Computed values

bismuth orthophosphate (BiPO4) (space group No. 63), at 8 GPa by r2SCAN → volume 12.5 Å³/atom; vs observed: BiPO4 (P21/m) at ambient pressure: volume 13.44 Å³/atom (diffraction)
GaZn3Sr (space group No. 107) by HISS+SOC → density of states within about 0.2 eV of the Fermi level 0.356 states/eV per atom
hexagonal SnNi3, ε_biax = +1.6% in the (0001) plane, all other strains zero by HSE06 → lowest optical phonon at the zone centre (negative if imaginary) 93.70 cm⁻¹
AlAs (space group P42/mnm) by PET-OMat-S (machine-learned potential) → mean lattice thermal conductivity at 300 K 25.86 W/(m K), lattice thermal conductivity across the c axis at 300 K 21.39 W/(m K), lattice thermal conductivity along the c axis at 300 K 34.81 W/(m K), mean lattice thermal conductivity at 300 K with a single isotope of each element 25.86 W/(m K); vs observed: AlAs (F-43m): thermal conductivity 91 W/(m K) (300 K, handbook value), thermal conductivity 84 W/(m K) (bulk, approximate value); AlAs (zincblende, F-43m): thermal conductivity 91 W/(m K) (298 K)
CuZn3 (space group No. 139), in the Au3Cu lattice by r2SCAN → mean distance to the nearest neighbour 2.830 Å, mean distance from the Zn site to its 12 nearest neighbours 2.837 Å
H2InCl5 (space group No. 1) by vdW-DF3-opt1 → calculated smallest direct gap 3.264 eV
vanadium monohydride (VH) (space group No. 66) by r2SCAN+rVV10 → energy of formation -0.25 eV/atom
indium orthovanadate (InVO4) (space group No. 30) by DD-PBE0 → calculated band gap 3.85 eV
NbYSe4 (space group No. 88) by MACE-MPA-0+D3(BJ) (machine-learned potential) → volume 24.8 Å³/atom
AuAgLu2Sr2S6 (space group No. 38) by r2SCAN → mean electronic relative permittivity 6.138, long-wavelength refractive index (mean over directions) 2.477
tellurium(IV) oxide (TeO2) (space group No. 43), ε_biax = +3% in the (001) plane, all other strains zero by HSE06 → calculated smallest direct gap 4.917 eV; vs observed: unstrained TeO2 (alpha-TeO2 (paratellurite), P41212): smallest direct gap 3.79 eV (powder, diffuse reflectance spectroscopy)
Cs4Zn4As3P (space group Imm2) by HSE06 → energy of formation -0.50 eV/atom